HSE12s predicts that trigonal VTiCSi [P-3m1] (-0.8% axial strain in the [0001] direction) has an electronic DOS in a window of about ±0.2 eV centered on the Fermi energy of 0.316 states/eV per atom, a strain energy of 0.818 meV/atom and a uniaxial tensile stress (negative in compression) of -2.468 GPa. MS-PBEl gives Hf2NbTe6 [P-31m] (P-31m order with 33% unlike pairs) (remark: doubtful: it includes the strain energy of another functional's geometry) an E − E(P-31m order, 67% unlike pairs) of -4.182 meV/atom. hybrid DFT (HSE06) predicts that tetragonal Ag3ZnCu2La6 [I4mm] (lattice fixed to that of Y6Cu2ZnAg3) has an electronic DOS in a window of about ±0.4 eV centered on the Fermi energy of 0.770 states/eV per atom. optPBE-vdW gives trigonal In3Ag2Ni [P3m1] an electronic DOS in a window of about ±0.2 eV centered on the Fermi energy of 0.426 states/eV per atom. DFT-PBEsol predicts that trigonal Nb2Na2Se3O [P3m1] has an average volume per atom of 17.5 A^3/atom. r²SCAN+D3(BJ) predicts that monoclinic C8H18N2Te4 [C2/m] (at 0.5 gigapascals) has an electron effective mass m* of 1.42 m_e. hybrid DFT (HSE06) gives Cs3ClBr2 [P-3m1] an average volume per atom of 47.6 A^3/atom. PET-OMat-S (machine-learned potential) gives tetragonal CuNi2Rh4Co [P4mm] an average volume per atom of 12.7 A^3/atom. r²SCAN+rVV10 gives monoclinic GaRu4Y4 [C2/m] a formation enthalpy of -0.40 eV per atom. DFT-PBEsol gives GdTlSe2 [R-3m] a formation enthalpy of -1.37 eV per atom. In the lab, LiAlSe2 (Pna21) shows a band gap of 3.6 eV (powder, optical band gap). evGW@r²SCAN predicts that tetragonal lithium aluminum diselenide (LiAlSe2) [I-42d] has a calculated E_g (direct) of 4.809 eV. DFT (r2SCAN) predicts that LaAu [R-3m] has an average volume per atom of 29.9 A^3/atom. rMS-RPBEl predicts that Mo2IrO6 [P-3m1] (remark: not the ground state) has an average volume per atom of 10.1 A^3/atom. MVS gives rhombohedral nickel monoxide (NiO) [R3m] a net magnetization of 1.00 μB/atom. DFT-PBEsol predicts that CoNi4Ru2Al4 [P3m1] has a ρ_calc of 7.253 g/cm^3, an average nearest-neighbour interatomic distance of 2.409 angstrom, a lattice parameter a of 4.033 angstrom, a c-axis lattice parameter of 9.814 angstrom and an average distance from the Al site to its first coordination shell of 2.559 angstrom. hybrid DFT (HSE06) predicts that tetragonal GaZnCu2Te4 [I-4] has a calculated E_g of 0.00 eV. MACE-MPA-0 (machine-learned potential) predicts that Ba2Sc2O5 [C2/m] has an average volume per atom of 17.2 A^3/atom. DFT-PBEsol predicts that orthorhombic ZnCu2SiS3Te [Amm2] (ordered, space group Cm, 42% unlike pairs) has an average volume per atom of 19.5 A^3/atom. PET-OMat-S (machine-learned potential) gives monoclinic ordered Mg0.2Cd0.4Zn0.4O [Cm] (remark: without LO-TO splitting) a highest optical phonon frequency at Γ of 517 cm⁻¹. DFT (r2SCAN) gives Lu5Ru4In [P4/mmm] (on the lattice of Sc5Ru4In) an electronic DOS in a window of about ±0.2 eV centered on the Fermi energy of 0.518 states/eV per atom, a VRH shear modulus G of 68.98 GPa, a VRH-averaged elastic modulus E of 182.8 GPa, an elastic stiffness coefficient c11 of 279.5 GPa, an elastic stiffness coefficient c12 of 131.4 GPa and an elastic stiffness coefficient c13 of 133.6 GPa. DFT (r2SCAN) gives tetragonal BeCuSe2 [I-42d] (-0.5% axial strain in the [110] direction) an electronic DOS in a window of about ±0.2 eV centered on the Fermi energy of 0.678 states/eV per atom, a strain energy of 0.155 meV/atom and a uniaxial tensile stress (negative in compression) of -0.348 GPa. In the lab, Mn3Si (Fm-3m) at ambient pressure shows a volume of 11.71 Å³/atom (diffraction). hybrid DFT (HSE06) predicts that Mn3Si [Pm-3n] (at 6 GPa) (remark: doubtful: the cell isn't fully relaxed) has an average volume per atom of 11.3 A^3/atom. SCC-DFTB+LJ (tight binding) gives monoclinic C22H12S2 [P21] (at 4 gigapascals) a calculated E_g (direct) of 1.654 eV. DFT (r2SCAN) gives tetragonal CuRu4Nb3 [I4/mmm] an electronic DOS in a window of about ±0.2 eV centered on the Fermi energy of 0.301 states/eV per atom.